At the r2SCAN+rVV10 level, monoclinic CsAuAsS3 [C2/m] shows a computed least direct gap of 1.32 eV and a computed band gap with spin-orbit coupling of 1.29 eV.

At the hybrid DFT (HSE06) level, rhombohedral Cs3K3MgF8 [R-3m] shows a computed least direct gap of 6.59 eV and a computed band gap with spin-orbit coupling of 6.58 eV.

At the hybrid DFT (HSE06) level, BaSr3Te4 [Pm-3m] shows a computed least direct gap of 2.39 eV, a computed band gap with spin-orbit coupling of 2.09 eV and a computed least direct gap with spin-orbit coupling of 2.09 eV.

According to hybrid DFT (HSE06), orthorhombic CaAgScS3 [Cmcm] has a computed least direct gap of 2.38 eV and a computed band gap with spin-orbit coupling of 2.23 eV.

At the hybrid DFT (HSE06) level, orthorhombic CuZnPu2O8 [Cmmm] shows a computed least direct gap of 2.32 eV.

At the hybrid DFT (HSE06) level, monoclinic Ca3SiN3H [C2/c] shows a computed least direct gap of 3.66 eV and a computed band gap with spin-orbit coupling of 3.53 eV.

At the hybrid DFT (HSE06) level, tetragonal KIn4Br5 [I4/m] shows a computed least direct gap of 2.21 eV and a computed band gap with spin-orbit coupling of 2.18 eV.

At the r2SCAN+rVV10 level, C8H16CuN4O2 [P-1] shows a computed least direct gap of 1.61 eV.

At the hybrid DFT (HSE06) level, fergusonite-type samarium orthotantalate (remark: 4f levels left out) shows a computed least direct gap of 5.89 eV, a computed band gap with spin-orbit coupling of 5.68 eV and a computed least direct gap with spin-orbit coupling of 5.85 eV. Experiment gives it an optical gap of 3.68 eV (diffuse reflectance).

At the hybrid DFT (HSE06) level, rhombohedral PdTiF6 [R-3] shows a computed least direct gap of 4.15 eV.

At the hybrid DFT (HSE06) level, monoclinic C14H10CoN8O2 [C2/m] shows a computed least direct gap of 3.85 eV.

At the hybrid DFT (HSE06) level, MgCdS2 [C2/m] shows a computed least direct gap of 2.25 eV and a computed band gap with spin-orbit coupling of 1.98 eV.

At the hybrid DFT (HSE06) level, triclinic C8H8ClN3S [P-1] shows a computed least direct gap of 3.46 eV and a computed band gap with spin-orbit coupling of 3.36 eV.

According to hybrid DFT (HSE06), orthorhombic Tl2InMoF6 [Pmmn] has a computed least direct gap of 2.84 eV.

At the hybrid DFT (HSE06) level, monoclinic Cs3K2TlF6 [C2/m] shows a computed least direct gap of 5.60 eV, a computed band gap with spin-orbit coupling of 5.10 eV and a computed least direct gap with spin-orbit coupling of 5.25 eV.

At the r2SCAN+rVV10 level, RbCu2PuBr6 [R-3] shows a computed least direct gap of 0.98 eV and a computed band gap with spin-orbit coupling of 0.88 eV.

At the hybrid DFT (HSE06) level, Na3SiH7 [C2/m] shows a computed least direct gap of 4.03 eV and a computed band gap with spin-orbit coupling of 3.49 eV.

At the hybrid DFT (HSE06) level, monoclinic C13H11N3O5 [P2_1] shows a computed least direct gap of 3.27 eV and a computed band gap with spin-orbit coupling of 3.27 eV.

At the r2SCAN+U level, cubic BaSrCrSnO6 [F-43m] shows a computed least direct gap of 0.74 eV and a computed band gap with spin-orbit coupling of 0.41 eV.

At the hybrid DFT (HSE06) level, monoclinic RbYCo2Cl8 [C2/m] shows a computed least direct gap of 4.37 eV.

According to hybrid DFT (HSE06), NaMoO2(AsO4) [Pca21] has a computed least direct gap of 4.34 eV and a computed band gap with spin-orbit coupling of 4.21 eV.

At the hybrid DFT (HSE06) level, ErCrO4 [I41/a] (remark: 4f levels left out) shows a computed least direct gap of 2.63 eV.

According to hybrid DFT (HSE06), C14H16F3NO2 [P-1] has a computed least direct gap of 5.42 eV and a computed band gap with spin-orbit coupling of 5.34 eV.

At the hybrid DFT (HSE06) level, Ga2S3 [I41md] shows a computed least direct gap of 3.75 eV and a computed band gap with spin-orbit coupling of 3.73 eV. In experiments on Ga2S3 (Cc), the band gap is 3.2 eV. In experiments on Ga2S3 (monoclinic, Cc), the band gap is 3.05 eV (single crystal, 300 K, thermoreflectance).

At the r2SCAN+rVV10 level, rhombohedral KIn2PuI6 [R3] shows a computed least direct gap of 0.83 eV and a computed band gap with spin-orbit coupling of 0.83 eV.

At the hybrid DFT (HSE06) level, monoclinic K2Hg2Te2S [C2/m] shows a computed least direct gap of 1.50 eV, a computed band gap with spin-orbit coupling of 1.12 eV and a computed least direct gap with spin-orbit coupling of 1.36 eV.

According to hybrid DFT (HSE06), orthorhombic BaLaAuSe3 [Cmcm] has a computed least direct gap of 2.25 eV, a computed band gap with spin-orbit coupling of 2.04 eV and a computed least direct gap with spin-orbit coupling of 2.16 eV.

At the hybrid DFT (HSE06) level, rhombohedral Ag2ReBr6 [R-3] shows a computed least direct gap of 2.39 eV.

At the hybrid DFT (HSE06) level, YSeS [Immm] shows a computed least direct gap of 1.64 eV and a computed band gap with spin-orbit coupling of 1.22 eV.

According to hybrid DFT (HSE06), monoclinic SrGaPaO5 [C2/c] has a computed least direct gap of 5.40 eV, a computed band gap with spin-orbit coupling of 5.10 eV and a computed least direct gap with spin-orbit coupling of 5.10 eV.

At the hybrid DFT (HSE06) level, Ba3TeO6 [Fm-3m] shows a computed least direct gap of 5.35 eV, a computed band gap with spin-orbit coupling of 5.35 eV and a computed least direct gap with spin-orbit coupling of 5.35 eV.

At the hybrid DFT (HSE06) level, monoclinic Nb2NiSe2S4 [C2/m] shows a computed least direct gap of 0.52 eV, a computed band gap with spin-orbit coupling of 0.08 eV and a computed least direct gap with spin-orbit coupling of 0.52 eV.